{"formula": "Pt-Co-Ga-Al compound PtCo2GaAl2", "sg": "Cmmm", "xc": "DFT (PBE)", "theoretical VBM–CBM gap [eV]": 0.00}
{"formula": "ordered AlAs0.75Sb0.25", "sg": "R3m", "case": "pressurized to 4 GPa", "xc": "DFT (PBE)", "remark": "without LO-TO splitting", "highest optical phonon frequency at Γ [cm-1]": 391}
{"formula": "gallium monoselenide", "case": "two-dimensional structure, both in-plane lattice constants changed by +2.4%", "xc": "DFT (PBEsol)", "total energy per atom referenced to zero strain [meV per atom]": 8.640, "average in-plane stress (tensile positive) [N/m]": 2.020}
{"formula": "tin hafnium oxide SnHfO4", "sg": "P-42_1m", "case": "uniaxial [110] strain of +1.5%", "xc": "SevenNet-0 (machine-learned potential)", "cell volume per atom [Å³/atom]": 12.8}
{"formula": "ordered AlTe0.5Se0.5", "sg": "P3m1", "xc": "PET-OMAD-S+D3(BJ) (machine-learned potential)", "cell volume per atom [Å³/atom]": 25.9}
{"formula": "AlInN2", "sg": "Amm2", "xc": "PET-OMAD-S (machine-learned potential)", "remark": "doubtful: it includes the strain energy of another functional's geometry", "formation energy [eV per atom]": -0.25}
{"formula": "lanthanum aluminium oxide", "sg": "P3m1", "xc": "MACE-MPA-0 (machine-learned potential)", "remark": "doubtful: it relaxed to a cell whose proportions differ from the given one's by over 8%", "cell volume per atom [Å³/atom]": 13.8, "lab value": "LaAlO3 (Pm-3m): volume = 11.11 Å³/atom (diffraction)"}
{"formula": "antifluorite Rb2S", "sg": "Fm-3m", "xc": "DFT (PBE)", "static εr": 6.5}
{"formula": "barium iron zirconium oxide BaFe2ZrO6", "sg": "P4/mmm", "xc": "r2SCAN meta-GGA", "magnetic moment per atom [Bohr magnetons per atom]": 0.79}
{"formula": "Ge2Ga2Te5", "sg": "P-3m1", "case": "(0001) biaxial strain, ε = -1.6%", "xc": "DFT (PBEsol)", "remark": "doubtful", "density of states within about 0.2 eV of the Fermi energy [states/eV per atom]": 0.408}
{"formula": "NbW3S5Se3", "sg": "Pm", "case": "+0.75% biaxial strain in the (001) plane", "xc": "PBE+D3(BJ)", "largest Nb–ligand distance in the first coordination shell [angstrom]": 2.564, "lattice strain Δd/d0 of the (001) planes [%]": -0.267}
{"formula": "cobalt zinc oxide CoZnO2", "sg": "P3m1", "case": "(0001) biaxial strain, ε = -0.75%", "xc": "DFT (PBE)", "remark": "not the ground state; doubtful", "density of states within about 0.2 eV of the Fermi energy [states/eV per atom]": 0.367, "DOS spin polarization near EF [%]": -95.96}
{"formula": "lanthanum ruthenium germanide LaRu2Ge2", "sg": "I4/mmm", "case": "(110) biaxial strain, ε = +1%", "xc": "DFT (PBEsol)", "remark": "without LO-TO splitting", "highest optical phonon frequency at Γ [cm-1]": 286}
{"formula": "magnesium cadmium mercury telluride Mg2CdHgTe4", "sg": "Cm", "case": "(010) biaxial strain, ε = -1%", "xc": "DFT (PBE)", "cell volume per atom [Å³/atom]": 35.1}
{"formula": "Hf4CN3", "sg": "C2/m", "case": "(001) biaxial strain, ε = -3%", "xc": "DFT (PBE)", "unit-cell parameter a [angstrom]": 10.38, "unit-cell parameter b [angstrom]": 3.131, "c-axis lattice parameter [angstrom]": 5.703, "calculated density [g/cm³]": 13.98, "mean NN distance [angstrom]": 2.223, "smallest first-neighbour distance of carbon [angstrom]": 2.225}
{"formula": "antiperovskite ZnMn3C", "sg": "Pm-3m", "case": "magnetic ordering: ferromagnetic", "xc": "LAK", "magnetic moment per atom [Bohr magnetons per atom]": 1.94, "lab value": "ZnMn3C (perovskite, Pm-3m): saturation moment per atom = 0.6 μB"}
{"formula": "barium hafnium tin oxide Ba3Hf2SnO9", "sg": "P4/mmm", "case": "pressurized to 4 GPa", "xc": "r2SCAN meta-GGA", "cell volume per atom [Å³/atom]": 14.0}
{"formula": "Mn", "sg": "P4132", "xc": "DFT (PBEsol)", "density of states within about 0.4 eV of the Fermi energy [states/eV per atom]": 1.475}
{"formula": "FeAlP2S6", "case": "two-dimensional structure, -2.4% uniaxial strain along the shortest lattice vector", "xc": "PET-OMat-S (machine-learned potential)", "total energy per atom referenced to zero strain [meV per atom]": 4.155, "σ2D (uniaxial, tensile positive) [N/m]": -1.892}
{"formula": "hafnium tungsten molybdenum nitride Hf2WMoN4", "sg": "P4mm", "xc": "r2SCAN meta-GGA", "cell volume per atom [Å³/atom]": 10.9}
{"formula": "Cr2OSe", "sg": "P-4m2", "case": "spin polarization neglected", "xc": "SCAN", "theoretical VBM–CBM gap [eV]": 0.00}
{"formula": "titanium tungsten oxide TiWO5", "sg": "C2", "xc": "DFT (PBEsol)", "cell volume per atom [Å³/atom]": 11.1}
{"formula": "lanthanum yttrium iron oxide LaYFe2O6", "sg": "P4/mmm", "xc": "DFT (PBEsol)", "remark": "doubtful: it includes the strain energy of another functional's geometry", "formation energy [eV per atom]": -2.40}
{"formula": "BiAlO3", "sg": "R3m", "xc": "DFT (PBE)", "remark": "doubtful: it includes the strain energy of another functional's geometry", "formation energy [eV per atom]": -2.03}